Simulation summary

## Rh3AsP (I2_12_12_1)
BEEF-vdW results
calculated VBM–CBM gap: 0.00 eV

## RbYS2 (R-3m), on the lattice of CsYS2
DFT-PBEsol results
calculated VBM–CBM gap: 2.17 eV
experimental value: RbYS2 (R-3m): band gap 4.04 eV (doped, band edge in photoluminescence excitation)

## lithium iodate (Pmn2_1)
DSH results
calculated VBM–CBM gap: 5.43 eV
experimental value: LiIO3 (P63): band gap 4.43 eV (experimental indirect gap at room temperature)

## Cs3Au2I (Immm), -3% uniaxial strain along [001]
MN12-SX results
calculated VBM–CBM gap: 2.81 eV

## InAlBi2 (P-4m2)
TASK results
calculated VBM–CBM gap: 0.00 eV

## In2Si2O7 (C2/m)
r2SCAN+D3(BJ) results
calculated VBM–CBM gap: 3.68 eV

## BiCuO2 (P6_3/mmc)
evGW0@r2SCAN results
calculated VBM–CBM gap: 0.99 eV

## ZrHfN2 (Pmmn)
optB88-vdW results
calculated VBM–CBM gap: 0.00 eV

## HfAlS (P4/nmm)
hybrid DFT (HSE06) results
calculated VBM–CBM gap: 0.00 eV

## SbGa3Se4Te2 (Cm)
hybrid DFT (HSE06) results
calculated VBM–CBM gap: 1.46 eV

## W3Mo (Immm)
hybrid DFT (HSE06) results
calculated VBM–CBM gap: 0.00 eV

## Sn5Pb4Si3 (P3m1)
SCAN+rVV10 results
calculated VBM–CBM gap: 0.00 eV

## Cd5Se4Te (R3m)
HISS results
calculated VBM–CBM gap: 1.17 eV
experimental value: CdSe0.8Te0.2 (alloy, P63mc): band gap 1.56 eV (film, optical absorption)

## Sc2InN3 (I4/mmm)
SCAN results
calculated VBM–CBM gap: 0.92 eV

## TiTaN (P4/mmm)
HISS results
calculated VBM–CBM gap: 0.00 eV

## LiYTe2 (I4_1/amd)
HSEsol+SOC results
calculated VBM–CBM gap: 1.10 eV